Calculated properties

Task: estimate the HSE06 result for Cu4Zr2Te5S [Cm].
Answer: theoretical band gap Eg 0.78 eV

Q: What does PBEsol give for CsKTeSe [No. 156] (under uniaxial strain of +2.4% in the [11-20] direction, other dimensions fixed)?
A: The theoretical band gap Eg is 0.50 eV.

Q: What does HSE06 give for silver aluminum sulfide (AgAlS2) [No. 156]?
A: The theoretical band gap Eg is 2.84 eV.
In experiments on AgAlS2 (I-42d), the band gap is 3.13 eV (single crystal, room-temperature gap).

Task: estimate the r2SCANh result for CsK2AsO4 [No. 121].
Answer: theoretical band gap Eg 5.01 eV

Q: What does PBEsol give for TaWAl6 intermetallic [No. 12]?
A: The theoretical band gap Eg is 0.00 eV.

Q: What does MGGAC give for bismuthinite (Bi2S3) [Pnma] (+3% biaxial strain in the (100) plane, other dimensions held)?
A: The theoretical band gap Eg is 2.01 eV.
In the lab, unstrained Bi2S3 (orthorhombic, Pnma) shows a band gap of 1.3 eV.

Q: What does MS2 give for Sn7Ge4Pb [No. 156]?
A: The theoretical band gap Eg is 0.00 eV.

Q: What does TASK give for InSb3S2Te4 [No. 6] (ε_biax = +2% in the (001) plane, all other strains zero)?
A: The theoretical band gap Eg is 0.75 eV.

Task: estimate the LDA result for cesium iron oxide (Cs3FeO4) [No. 139] (remark: doubtful: the gap is so narrow that the bands may be crossed or inverted).
Answer: theoretical band gap Eg 0.11 eV

Q: What does TASK give for CaTiAs2O8 [No. 12]?
A: The theoretical band gap Eg is 3.05 eV.

Q: What does r2SCAN give for AgPtAu6 intermetallic [No. 139] (ε_biax = +1.5% in the (110) plane)?
A: The theoretical band gap Eg is 0.00 eV.

Q: What does HISS give for RuFeCoGa intermetallic [No. 216]?
A: The theoretical band gap Eg is 0.00 eV.

Q: What does HSE06 give for Pb2CdSnTe4 [R3m]?
A: The theoretical band gap Eg is 0.43 eV.

Q: What does HSE06+D3(BJ) give for InCuBi2O2S2 [No. 115] (same cell size and shape as LiCuBi2O2S2)?
A: The theoretical band gap Eg is 0.00 eV.

Q: What does mTASK give for A15 V3Co (ε_biax = +2% in the (110) plane)?
A: The theoretical band gap Eg is 0.00 eV.

Task: estimate the HSE06 result for Sc3CoSn3Ge2 [P-62m].
Answer: theoretical band gap Eg 0.00 eV